rock-salt SrS (Fm-3m)
functional: PBE
B<sub>0</sub>: 48 GPa
experimental value: bulk modulus 58 GPa (powder)

B<sub>2</sub>NP (P-6m2)
functional: LDA
enthalpy of formation: 0.08 eV per atom

Cd4HgTe5 (I-4), +2% biaxial strain in the (001) plane
functional: PET-OMAD-S+D3(BJ) (machine-learned potential)
average volume per atom: 33.3 Å³/atom

MoW<sub>2</sub>S<sub>4</sub>Se<sub>2</sub> (P3m1), uniaxial strain ε = -1% along [0001]
functional: HSE06@PBE
theoretical electronic band gap: 1.11 eV